{"formula": "CsKWO2F4", "sg": "Cm", "case": "+1.5% biaxial strain in the (001) plane", "xc": "PET-OMat-S (machine-learned potential)", "remark": "doubtful: it relaxed to a cell whose proportions differ from the given one's by over 8%", "volume [Å³ per atom]": 20.8}
{"formula": "In3AlN3Sb", "sg": "Pmm2", "xc": "LDA", "lowest optical phonon at the zone centre (negative if imaginary) [cm⁻¹]": 72.20}
{"formula": "L12 TiIr3", "sg": "Pm-3m", "xc": "PBEsol", "remark": "without LO-TO splitting", "highest zone-center phonon [cm⁻¹]": 217}
{"formula": "ordered Cd0.4Hg0.4Zn0.2Se", "sg": "No. 160", "case": "-1.2% (10-10) biaxial strain", "xc": "PET-OMat-S (machine-learned potential)", "energy relative to the unstrained cell [meV/atom]": 1.749, "mean in-plane stress, positive in tension [GPa]": -0.824}
{"formula": "BeO", "sg": "P42/mnm", "case": "+3% biaxial strain in the (110) plane", "xc": "optPBE-vdW", "volume [Å³ per atom]": 7.7, "measured": "unstrained BeO (P42/mnm): volume 6.97 Å³/atom (diffraction)"}
{"formula": "ScGe2", "sg": "No. 63", "case": "+3.6% uniaxial deformation along [001]", "xc": "r2SCAN", "remark": "without LO-TO splitting", "highest zone-center phonon [cm⁻¹]": 260}
{"formula": "KAuBr2", "sg": "P63/mmc", "xc": "r2SCAN", "remark": "without LO-TO splitting", "highest zone-center phonon [cm⁻¹]": 251}
{"formula": "CuPdAs", "sg": "No. 216", "xc": "SOGGA", "remark": "without LO-TO splitting", "highest zone-center phonon [cm⁻¹]": 216}
{"formula": "Mg2LaPt2", "sg": "I4/mmm", "xc": "HSE03", "theoretical band gap [eV]": 0.00}
{"formula": "MnAu2", "sg": "Immm", "xc": "AM05", "density of states within about 0.2 eV of the Fermi level [states/eV per atom]": 0.337, "mean Fermi velocity [10⁵ m/s]": 7.766, "spin polarisation near the Fermi level [%]": -7.36, "largest spin moment on one atom [μB]": 3.826, "measured": "MnAu2 (tetragonal, I4/mmm): ordered moment 3.04 μB (for Mn, 290 K)"}
{"formula": "ordered Ge0.5SiSn0.5C", "sg": "No. 156", "case": "+1.8% shear deformation between [1-100] and [11-20]", "xc": "HSE12s", "density of states within about 0.2 eV of the Fermi level [states/eV per atom]": 0.097}
{"formula": "CsRb2As", "sg": "Fm-3m", "xc": "r2SCAN", "electron effective mass [electron masses]": 0.17}
{"formula": "MgYNO", "sg": "No. 123", "xc": "PBEsol", "formation energy [eV per atom]": -2.19}
{"formula": "V4NiPd", "sg": "P2/m", "xc": "PBEsol", "density of states within about 0.4 eV of the Fermi level [states/eV per atom]": 1.037}
{"formula": "RuAl", "sg": "No. 99", "xc": "HSEsol+SOC", "theoretical band gap [eV]": 0.00, "measured": "RuAl (Pm-3m): band gap 0 eV (metallic, no gap)"}
{"formula": "ordered Cd0.2Zn0.8O", "sg": "No. 160", "xc": "PBEsol", "shear modulus (Hill average) [GPa]": 32.05, "Young's modulus (Hill average) [GPa]": 88.99, "elastic constant C11 [GPa]": 176.7, "elastic constant C12 [GPa]": 111.1, "elastic constant C13 [GPa]": 99.98, "elastic constant C33 [GPa]": 223.9}
{"formula": "Mg2NiZn3", "sg": "No. 166", "xc": "revTPSS", "remark": "doubtful: it includes the strain energy of another functional's geometry", "formation energy [eV per atom]": -0.23}
{"formula": "Ti3VC2As2", "sg": "No. 156", "case": "using the Ti3VC2Sb2 cell parameters", "xc": "LDA", "density of states within about 0.2 eV of the Fermi level [states/eV per atom]": 0.516}
{"formula": "AuLiCu2", "sg": "No. 123", "xc": "HISS", "elastic constant C13 [GPa]": 83.46, "elastic constant C33 [GPa]": 135.6, "elastic constant C44 [GPa]": 50.85, "Poisson's ratio (Hill average)": 0.329, "longitudinal speed of sound in a polycrystal [km/s]": 3.720, "transverse speed of sound in a polycrystal [km/s]": 1.878}
{"formula": "MgZn3Se4", "sg": "P-4m2", "case": "on the lattice of MgZn3S4", "xc": "PBEsol0", "theoretical smallest direct gap [eV]": 3.834}
{"formula": "Zr2TiAu", "sg": "No. 131", "xc": "PBEsol", "phonon-limited resistivity at 300 K [μΩ cm]": 50.0}
{"formula": "YMn2Zn", "sg": "R3m", "xc": "PBEsol", "volume [Å³ per atom]": 16.6}
{"formula": "Co4AlGa2Ge", "sg": "No. 47", "xc": "PBEsol", "bulk modulus [GPa]": 195}
{"formula": "Sc2O", "sg": "No. 186", "case": "using the Sc2N cell parameters", "xc": "BEEF-vdW", "density of states within about 0.2 eV of the Fermi level [states/eV per atom]": 0.998}
{"formula": "AuGaTe2", "sg": "No. 122", "xc": "r2SCAN", "lowest optical phonon at the zone centre (negative if imaginary) [cm⁻¹]": 19.68}
{"formula": "ZrAuCu4", "sg": "F-43m", "case": "+0.8% biaxial strain in the (111) plane", "xc": "HSE06", "density of states within about 0.2 eV of the Fermi level [states/eV per atom]": 0.414, "energy relative to the unstrained cell [meV/atom]": 1.527, "mean in-plane stress, positive in tension [GPa]": 2.124}
{"formula": "MoSeTe", "sg": "No. 6", "xc": "LDA", "remark": "doubtful", "electron effective mass [electron masses]": 0.67}
{"formula": "Au3Al2GaSe6", "sg": "No. 12", "xc": "PBEsol", "highest zone-centre vibration of the computed cell [cm⁻¹]": 341.9, "energy of mixing from AuAlSe2 and AuGaSe2 in the R-3m structure [meV/atom]": 1.006}
{"formula": "IrAsTe", "sg": "Pmn21", "case": "+1% biaxial strain in the (100) plane", "xc": "r2SCAN", "volume [Å³ per atom]": 20.9}
{"formula": "In5AlP6", "sg": "Pmm2", "xc": "HSE06", "theoretical band gap [eV]": 1.70}
{"formula": "HfMn2Pt9", "sg": "No. 164", "xc": "HSE06", "magnetic moment [μB per atom]": 0.93}
{"formula": "W3Al5", "sg": "No. 47", "xc": "MACE-MPA-0 (machine-learned potential)", "volume [Å³ per atom]": 15.2}